First-principles data

Cu1 F2 O2 Rb3 in Cmcm
functional: r²SCAN+rVV10
density: 4.15 g/cm³
energy above competing phases: 28 meV/atom
cohesive energy: 3.75 eV/atom

MoNOF7 in R3m
functional: the Bethe-Salpeter equation for an X-ray absorption spectrum (on r²SCAN's bands)
cross-section at the first peak of the N K edge by the Bethe-Salpeter equation: 17.68 Mb

I1 Na1 O3 in Pnma
functional: r²SCAN
volume: 15 Å³/atom
experiment: volume = 14.94 Å³/atom (diffraction)

SrNdGaO4 in Cmcm
functional: HSE
remark: 4f levels left out
calculated least direct gap: 4.83 eV
calculated band gap with spin-orbit coupling: 4.82 eV

Be4 Ge1 Te5 in P3m1, temperature: 300
functional: Boltzmann equation in r²SCAN+rVV10
mean lattice thermal conductivity at 300 K by the Boltzmann equation in r2SCAN: 12.82 W/(m K)
lattice thermal conductivity in r2SCAN with dispersion forces at 300 K in the worst direction: 3.96 W/(m K)
ratio of the lattice thermal conductivity in r2SCAN with dispersion forces at 300 K in the best direction to that in the worst: 4.4
mean width of the phonons, as a share of their frequency, in r2SCAN with dispersion forces at 300 K: 0.5 %
share of the lattice thermal conductivity that is tunnelling between modes at 300 K by the Boltzmann equation in r2SCAN: 0.63 %

Cu3AsS3 in P213
functional: r²SCAN
density: 4.44 g/cm³
energy above competing phases: 67 meV/atom
cohesive energy: 3.57 eV/atom
experiment: Cu3AsS3 (I-43m): density = 4.5 g/cm³ (approximate)

Na3LaN in P4/mmm
functional: r²SCAN
formation energy: -0.6 eV/atom

Ag7 Br7 Cl1 I1 O2 Y2 in I4mm
functional: r²SCAN
calculated least direct gap: 2.36 eV

Ga2SiPo in I-42d
functional: r²SCAN+rVV10
formation energy: -0.1 eV/atom

Ag3 Cu3 N12 Pa4 Ta2 in P-62m
functional: HSE
volume: 15 Å³/atom

Ir1 Re3 in P63/mmc
functional: r²SCAN
reflectance at 58.4 nm by TDDFT: 45.6 %
reflectance at 30.4 nm by TDDFT: 0.59 %
depth of absorption at 58.4 nm by TDDFT: 3.8 nm
depth of absorption at 30.4 nm by TDDFT: 27.9 nm

Al1 O6 Sr1 Ti1 Y1 in R3, (02-21) surface plane
functional: r²SCAN
surface energy: 1.3 J/m2

Lu2Hf2O7 in C2/m
functional: Boltzmann equation in the hybrid HSE06
share of the lattice thermal conductivity that is tunnelling between modes at 300 K by the Boltzmann equation in HSE06: 5.64 %
ratio of the best direction's lattice thermal conductivity to the worst's at 300 K by the Boltzmann equation in HSE06: 1.09
lattice thermal conductivity in its worst direction at 300 K by the Boltzmann equation in HSE06: 5.33 W/(m K)
mean width of the phonons, as a share of their frequency, in HSE06 at 300 K: 3.1 %
mean lattice thermal conductivity in HSE06 at 300 K: 5.51 W/(m K)

Be1 Co2 O4 in Pnma
functional: r²SCAN+U+rVV10
magnetic moment: 0.0 μB/atom

As1 Cd1 In1 S1 in R3m
functional: HSE06+D3
formation energy: -0.5 eV/atom

orthorhombic perovskite LaMnO3
functional: r²SCAN
width of the clear window above the lowest plasmon: 0.00 eV
width of the hyperbolic range of photon energy: 0.00 eV
chroma C*: 21
lightness L*: 28
redness a*: 3
yellowness b*: -21

B6 Re2 Ru1 in Cmcm
functional: r²SCAN
formation energy: -0.4 eV/atom

LuCuZn2Te4 in R3m
functional: r²SCAN+rVV10, without spin-orbit coupling, over all directions
electron effective mass: 0.48 m_e

Cd3 Cs2 Te4 in Pnma
functional: r²SCAN+rVV10
formation energy: -0.9 eV/atom

Ag2 O3 Ti1 in P63cm
functional: r²SCAN+U
share of the heat-carrying phonons' scattering that is by four-phonon collisions at 300 K by the Boltzmann equation in r2SCAN+U: 12.2 %

Co1 Cu1 Li4 N2 in P6/mmm
functional: r²SCAN+rVV10
largest atomic moment: 1.55 μB
magnetisation: 0.00 T
lead of parallel spins over the best other order: -60 meV per magnetic atom

Sn1 Ta3 in Pm-3n
functional: GGA-PBEsol
volume: 18 Å³/atom
experiment: volume = 18.36 Å³/atom (diffraction)

LaPt3B in P4mm
functional: r²SCAN
resistivity at 300 K of a square wire 8 nm wide in r2SCAN: 39.9 μΩ cm

As2 Hg1 in P63/mmc
functional: optB86b-vdW
volume: 26 Å³/atom

Al1 Au2 O4 Rh1 in P-3m1
functional: r²SCAN
volume: 12 Å³/atom

Bi1 Cd1 O3 in R3
functional: r²SCAN
magnetic moment: 0.0 μB/atom

2H-CuScO2 in P63/mmc, (21-30) surface
functional: r²SCAN
surface energy: 1.1 J/m2

B2 Fe3 Ni3 in P21
functional: r²SCAN
magnetic moment: 1.0 μB/atom

Se1 V1 in P63/mmc
functional: r²SCAN
remark: without scattering by spins
lattice thermal conductivity along a at 300 K by the Boltzmann equation in r2SCAN: 15.30 W/(m K)
lattice thermal conductivity along b at 300 K by the Boltzmann equation in r2SCAN: 15.30 W/(m K)
lattice thermal conductivity along c at 300 K by the Boltzmann equation in r2SCAN: 23.92 W/(m K)
mean lattice thermal conductivity with one isotope of each element at 300 K by the Boltzmann equation in r2SCAN: 19.29 W/(m K)
lattice thermal conductivity in its best direction at 300 K by the Boltzmann equation in r2SCAN: 23.92 W/(m K)

Ge1 Mg1 N2 in I-42d, (116) surface plane
functional: r²SCAN+rVV10
remark: may be polar
surface energy: 2.6 J/m2

ordered PbAs0.25P0.75 in R-3
functional: HSE
calculated band gap: 1.3 eV

ZrAg2 in I4/mmm, (112) surface
functional: r²SCAN
surface energy: 1.6 J/m2